## LaScY2O6 [R3]
GGA-PBE results
bulk modulus: 134 GPa

## CdS (cadmium monosulfide) [P63mc], fixed CdSe cell
PET-MAD-S 1.6 (machine-learned potential) results
bulk modulus: 31 GPa
measured: unstrained CdS (greenockite, P63mc): bulk modulus 60.7 GPa (single crystal, 298 K, adiabatic, constant electric field)

## In4P3As [Cm]
GFN1-xTB (tight binding) results
bulk modulus: 64 GPa

## CuNa2SbI6 [P4/m]
GGA-PBE results
bulk modulus: 21 GPa

## molybdenum iridium silicide (MoIrSi) [F-43m]
PET-OMat-S (machine-learned potential) results
bulk modulus: 224 GPa

## titanium nickel germanide (TiNiGe) [F-43m], fixed TiNiSn cell
GGA-PBE results
bulk modulus: 69 GPa

## ScN (scandium(III) nitride) [P63mc], fixed InN cell
GGA-PBEsol results
bulk modulus: 101 GPa
measured: ScN (Fm-3m): bulk modulus 221 GPa (powder, synchrotron XRD in a diamond anvil cell to 53.9 GPa)

## Sc4IrCuAl2 intermetallic [R-3m]
SevenNet-0 (machine-learned potential) results
bulk modulus: 92 GPa